Computed values

crystal	symmetry	case	lab value	method	remark	result
CsTl2I3	P-3m1	-	-	PBEsol0	-	lowest zone-centre optic mode frequency (negative when imaginary) 29.12 1/cm
monoclinic HfSn2PtS8	C2/m	-	-	HSE06	-	cell length a 12.48 Å; b 7.386 Å; c-axis lattice parameter 7.122 Å; density 5.276 g/cc; nearest-neighbor distance averaged over all atoms 2.459 Å; angle β between the conventional lattice vectors a and c 123.7 °
rhombohedral SrAl2SnO6	R-3	-	-	r2SCAN	-	V/N 13.3 Å³ per atom
monoclinic Hf2PtSe3STe2	Cm	(001) in-plane biaxial strain of +2%	-	rVV10	-	calculated minimum direct band gap 0.578 eV
CaLaLuZn	I4/mmm	-	-	r2SCAN	without LO-TO splitting	highest-frequency Γ mode without LO–TO splitting 180 1/cm
tetragonal AlBAs2	P-4m2	-	-	PBEsol on HSE06 bands + SOC	doubtful	out-of-plane (c-axis) hole mobility at room temperature 838.3 cm² V⁻¹ s⁻¹; hole mobility parallel to the applied stress at room temperature 838.3 cm² V⁻¹ s⁻¹
Lu3TlC	Pm-3m	on the lattice of La3TlC	-	LDA	without LO-TO splitting	highest-frequency Γ mode without LO–TO splitting 240 1/cm
monoclinic Zn2GeSiSb2As2	C2	-	-	r2SCAN	doubtful: the gap is so narrow that the bands may be inverted	me* 0.14 m_e
SrCaCdTeO6	Cm	on the lattice of SrCaMgTeO6	-	r2SCAN	-	lowest zone-centre optic mode frequency (negative when imaginary) 33.73 1/cm; average high-frequency dielectric constant 3.763; orientationally averaged refractive index in the long-wavelength limit 1.940
monoclinic Lu2BiAsO8	C2	-	-	PBEsol	without LO-TO splitting	highest-frequency Γ mode without LO–TO splitting 750 1/cm
orthorhombic Cu2CdVS2Se2	Fmm2	same cell size and shape as Cu2CdSnS2Se2	-	MS-PBEl	-	net magnetization 0.12 μB/atom
orthorhombic dibarium silicate	Fddd	-	Ba2SiO4 (Pnma): volume 15.84 Å³/atom (diffraction)	optB88-vdW	-	V/N 17.5 Å³ per atom
tetragonal Ga6AlN7	I-4m2	-	-	PET-OMat-S (machine-learned potential)	-	C44 150.8 GPa; ν_VRH 0.236; hardness (Vickers, empirical estimate) 16.40 GPa; longitudinal sound velocity vl (polycrystalline) 7.519 km s⁻¹; S-wave velocity of the polycrystalline material 4.420 km s⁻¹; Debye temperature from elastic constants 644.4 K
Al3As2Sb	P3m1	at 4 GPa	-	r2SCAN	-	volume strain εV -5.172 %
orthorhombic RuRhAl	Cmcm	same cell size and shape as RuCoAl	-	HSE06	without LO-TO splitting	highest-frequency Γ mode without LO–TO splitting 378 1/cm
trigonal Cd2HgZnTe4	P3m1	shear strain of +4.5% between the [0001] and [11-20] directions	-	PET-OMAD-S (machine-learned potential)	-	strain energy Es 2.585 meV atom⁻¹; shear stress τ 0.565 GPa
Sc2Te	I4/mmm	-	-	LDA	-	V/N 21.2 Å³ per atom
cubic Mg2AuAg	Fm-3m	initialized in the I4/mmm phase	-	r2SCAN	-	V/N 17.6 Å³ per atom
monoclinic Li2MgGeS2Se2	C2	-	-	PBEsol	-	incompressibility 40 GPa
orthorhombic Cs2Ag2TiSe4	C222	-	-	PBEsol	-	V/N 29.4 Å³ per atom
Pb3Sn2SeTe4	R-3m	-0.8% biaxial strain in the (11-20) plane	-	r2SCAN	-	lowest zone-centre optic mode frequency (negative when imaginary) -25.26 1/cm
rhombohedral SrCaNH	R3m	-	-	TPSS	doubtful	hole eff. mass (directional harmonic avg.) 3.264 m_e
hexagonal Mo2BSi	P63/mmc	-	-	SG4	-	V/N 12.8 Å³ per atom
monoclinic In5GaAsPSb4	Cm	-0.5% uniaxial strain parallel to [100]	-	r2SCAN	-	lowest zone-centre optic mode frequency (negative when imaginary) 34.29 1/cm